Simulation summary

Within HSE06, YInIr2O7 (Imma) is found to have a volume of 11 Å³ per atom.
Within PET-OMat-S (machine-learned potential), DyCu2Pb2 (I4/mmm) is found to have a volume of 23 Å³ per atom.
Measurements on unstrained V3Au (Pm-3m) find a volume of 15.57 Å³/atom (diffraction). A15 V3Au (Pm-3n) (under uniaxial strain of +1% in the [001] direction) was studied in MS-PBEl, where its volume equals 14 Å³ per atom.
Measurements on SrO (Fm-3m) at ambient pressure find a volume of 17.18 Å³/atom (diffraction). Within HSE06, CsCl-type strontium oxide (10 GPa) is found to have a volume of 14 Å³ per atom.
SrMgZnSi2 (I-4m2) was studied in PBEsol, where its volume equals 20 Å³ per atom.
Nb5C4N (R-3m) was studied in SG4, where its volume equals 11 Å³ per atom.
Ba2Cu2BiSb (P-4m2) was studied in LDA, where its volume equals 28 Å³ per atom.
Measurements on FeBr2 (P-3m1) find a volume of 25.63 Å³/atom (293 K, diffraction). Within LDA, CdI2-type iron(II) bromide (parallel spins) is found to have a volume of 22 Å³ per atom.
Within LDA, ZrScAg8 (C2/m) is found to have a volume of 17 Å³ per atom.
Within PBEsol, MnPtNiSn (F-43m) (4 GPa) is found to have a volume of 14 Å³ per atom.
FeCuNi3 (Imm2) was studied in r²SCAN, where its volume equals 11 Å³ per atom.
In2AlPAs2 (P3m1) was studied in PET-OMat-S+D3(BJ) (machine-learned potential), where its volume equals 26 Å³ per atom.